Computed values

## La4SnPbO10 (P2/m)
GGA-PBEsol results
hole mass (harmonic mean over directions): 1.797 m_e

## AgCu₂I₄ (P-42m)
GGA-PBEsol results
volume: 31.1 Å³/atom

## SrInSn₄ (Immm)
RPA@r2SCAN results
formation energy: -0.27 eV/atom

## Hf₂W₃Ni (C2), under an applied pressure of 8 GPa
PET-OMat-S (machine-learned potential) results
volume: 16.5 Å³/atom

## Zr₆CrAs₂ (P-62m)
r²SCAN results
volume: 19.6 Å³/atom

## Au₇Li (I4/mmm)
GGA-PBEsol results
density of states within about 0.2 eV of the Fermi level: 0.264 states/eV per atom
shear modulus (Hill average): 31.96 GPa
Young's modulus (Hill average): 89.54 GPa
elastic constant C11: 178.6 GPa
elastic constant C12: 139.2 GPa
elastic constant C13: 135.0 GPa

## KAlSe₂ (I4/mcm)
HSE results
onset of strong absorption (10 per μm): 4.747 eV
reflectance at 589 nm: 14.03 %
refractive index at 589 nm: 2.197
extinction coefficient at 589 nm: 0.000
refractive index at 193 nm: 2.580
extinction coefficient at 193 nm: 1.556

## SnGe₂SSe₂ (P3m1)
PET-MAD-S 1.6 (machine-learned potential) results
remark: doubtful: it relaxed to a cell whose proportions differ from the given one's by over 8%
bulk modulus: 27 GPa

## C3H3BrN2O3 (P21/m), -0.5% biaxial strain in the (001) plane
HSE06+D3 results
longest distance from N to its first shell of neighbours: 1.378 Å
strain normal to the (001) plane: 0.246 %

## CsCl-type SrTe (Pm-3m), at 2 GPa
HSE results
calculated band gap: 0.98 eV
expt.: SrTe (Fm-3m) at ambient pressure: smallest direct gap = 3.6 eV (optical spectroscopy)

## Sc₂Si₄O₁₁ (P-1)
G0W0+BSE results
binding energy of the lowest direct exciton: 1.726 eV
energy of the lowest bright exciton: 6.333 eV
refractive index at 589 nm with excitons: 1.620

## TlRbLi₂TeSe (Pm), ε_biax = +3% in the (001) plane
PET-OMat-S (machine-learned potential) results
energy relative to the unstrained cell: 5.488 meV/atom
mean in-plane stress, positive in tension: 0.934 GPa